SevenNet-0 (machine-learned potential) predicts that ZnCuO2 (No. 156) has a bulk modulus of 125 GPa.
MACE-MPA-0 (machine-learned potential) predicts that MoNb5N6 (No. 187) has a bulk modulus of 411 GPa.
PET-OMat-S (machine-learned potential) gives CdZnS2 (R3m) a bulk modulus of 59 GPa.
MACE-MPA-0 (machine-learned potential) gives Ni2GeNb (Pmmn) a bulk modulus of 184 GPa.
PBE predicts that Ir has a bulk modulus of 349 GPa. In experiments on it, the bulk modulus is 370 GPa (polycrystal, 298 K).
MACE-MPA-0 (machine-learned potential) gives AlGa3Sb3As (No. 160) a bulk modulus of 51 GPa.
PBEsol+D3 predicts that wurtzite CdTe (No. 186) has a bulk modulus of 46 GPa. In the lab, CdTe (cubic ZnS type, F-43m) shows a bulk modulus of 42 GPa (mean cation polyhedral modulus, equals crystal's by symmetry).
SevenNet-l3i5 (machine-learned potential) gives In5Sc3N8 (P-4) a bulk modulus of 126 GPa.
SevenNet-0 (machine-learned potential) gives AlGa2InO6 (No. 146) a bulk modulus of 182 GPa.
MACE-MPA-0 (machine-learned potential) predicts that InAlO3 (R3c) has a bulk modulus of 167 GPa.
PBEsol gives CsCl-type RuV a bulk modulus of 281 GPa.
r²SCAN gives B2 FeRh (Pm-3m) a bulk modulus of 218 GPa.
PET-MAD-S 1.6 (machine-learned potential) predicts that Ga3P2As (No. 44) (at the lattice parameters of In3P2As) has a bulk modulus of 24 GPa.
AM05 predicts that wurtzite AlSb (No. 186) has a bulk modulus of 52 GPa. In experiments on AlSb (F-43m), the bulk modulus is 56 GPa.
vdW-DF-C09 gives wurtzite InSb (starting from the wurtzite structure) a bulk modulus of 42 GPa. Experimentally, InSb (F-43m) has a bulk modulus of 48.1 GPa (single crystal, 0 K, ultrasonic pulses).
CHGNet 0.3.0 (machine-learned potential) predicts that TiBiFe2O6 (R3) has a bulk modulus of 111 GPa.
MACE-MPA-0 (machine-learned potential) predicts that B2 RuTi (No. 221) has a bulk modulus of 232 GPa.
PBEsol gives SnSi2 (No. 119) a bulk modulus of 70 GPa.
vdW-DF-cx+U predicts that ceria (CeO2) has a bulk modulus of 197 GPa. As measured, it has a bulk modulus of 230 GPa (fluorite).
PBE gives rock-salt ScSb a bulk modulus of 66 GPa. In experiments on ScSb (Fm-3m), the bulk modulus is 58 GPa.
PBE gives VHfN2 (No. 123) (remark: not the ground state) a bulk modulus of 242 GPa.
PBE predicts that CuPt-ordered InGaAs2 (R3m) has a bulk modulus of 53 GPa.
MACE-MPA-0+D3(BJ) (machine-learned potential) predicts that ZnMg3Si4As8 (No. 1) has a bulk modulus of 70 GPa.
PET-OMAD-S (machine-learned potential) gives AlSc6B2Sb (No. 123) a bulk modulus of 82 GPa.
PBE gives perovskite SnBaO3 a bulk modulus of 133 GPa. As measured, it has a bulk modulus of 146 GPa (cubic, ceramic).
PET-OMat-S (machine-learned potential) gives SnGeS2 (No. 8) a bulk modulus of 34 GPa.
PBEsol predicts that B2 AlCo has a bulk modulus of 194 GPa. Experimentally, it has a bulk modulus of 162 GPa (CsCl type).
MACE-MPA-0 (machine-learned potential) predicts that Si3Sn (No. 115) has a bulk modulus of 74 GPa.
PBE predicts that AlSc2N3 (No. 164) has a bulk modulus of 211 GPa.
SevenNet-0 (machine-learned potential) predicts that MgGa5P4 (R3m) has a bulk modulus of 56 GPa.
PBEsol predicts that ZnCdMg2Se4 (No. 156) has a bulk modulus of 52 GPa.
MACE-MPA-0 (machine-learned potential) predicts that PbMgO3 (No. 161) has a bulk modulus of 122 GPa.